We ran HSE03 on a (010) slab of YScFe2CGe2 (space group Cm, no. 8) (t_film = 3.9 Å) (remark: doubtful: it includes the strain energy of another functional's geometry) and found that its surface energy is 1.97 J/m2.
When Gd substituting for Bi in Bi2O2Se (space group I4/mmm) (1 in 10) is calculated with r2SCAN meta-GGA, the net spin moment of the cell is 7 μB and the largest spin moment on one atom is 6.760 μB.
When Ba3Mg4La (space group P4/mmm, no. 123) is calculated with DFT (PBEsol), the formation energy is -0.06 eV/atom.
We ran MS1 on a (100) slab of VRh8 (space group I4/mmm, no. 139) (t_film = 8.0 Å) and found that its density of states within about 0.2 eV of the Fermi level is 1.075 states/eV per atom.
We ran r2SCAN meta-GGA on Ti5Co4Al (space group P4/mmm) (remark: doubtful: it relaxed to a cell whose proportions differ from the given one's by over 8%) and found that its magnetic moment is 0.47 μB/atom.
We ran r2SCAN meta-GGA on a (11-20) slab of RuNiCu2 (space group R3m, no. 160) (t_film = 6.4 Å) and found that its calculated band gap is 0.00 eV.
We ran DFT (PBEsol) on Y2Pt3AlSi4 (space group P-4m2, no. 115) and found that its density of states within about 0.4 eV of the Fermi level is 0.287 states/eV per atom.
When Pb3S2Br2 (space group C2/m, no. 12) is calculated with r2SCAN meta-GGA, the electron effective mass is 0.34 m_e.
We ran r2SCAN meta-GGA on the (11-20) surface of Mg2Pd3Sn2 (space group R3m) (6.7 Å film) and found that its mean distance to the nearest neighbour is 2.682 Å, its distance between the film's outermost nuclei is 4.775 Å and its shortest distance between two atoms is 2.565 Å.
We ran r2SCAN meta-GGA on a Sn(Mg) center in normal spinel magnesium aluminate (site fraction 1/8) and found that its calculated widest gap near the Fermi level is 3.458 eV and its calculated gap between filled and empty levels is 2.756 eV.
When Ga4NbVP2O16 (space group I-4) is calculated with HSE06+BSE, the binding energy of the lowest direct exciton is 3.015 eV and the energy of the lowest bright exciton is 4.511 eV.
When a neutral Pt(Cu) center (site 2 of 3) in Pt6AuCu5 (space group Immm, no. 71) (relative to the pure elements, supercell of 36 atoms) is calculated with r²SCAN+SOC (remark: doubtful: it includes the strain energy of another functional's geometry), the formation energy is 0.21 eV.
When a neutral Hf(Sb) center (next to 3 Hf and 3 Zr) in ordered Hf0.25Zr0.75Sb0.5As0.5 (space group P3m1, no. 156) (relative to the pure elements, supercell of 32 atoms) is calculated with r2SCAN meta-GGA, the formation energy is 5.05 eV.
We ran r2SCAN meta-GGA on a Zr(W) center in ordered W0.5Mo0.5Ni (space group P4/mmm, no. 123) (site fraction 1/8) and found that its density of states within about 0.4 eV of the Fermi level is 0.880 states/eV per atom.
We ran r2SCAN meta-GGA on a (11-20) slab of RbTlZn2Sb2 (space group P-3m1, no. 164) (t_film = 6.8 Å) and found that its electron affinity is 3.08 eV.
We ran r2SCAN meta-GGA on an As(Cd) center in zincblende cadmium sulfide (site fraction 1/16) and found that its calculated widest gap near the Fermi level is 1.511 eV and its calculated gap between filled and empty levels is 0.000 eV. Measurements on undoped CdS (F-43m) find a band gap of 2.5 eV.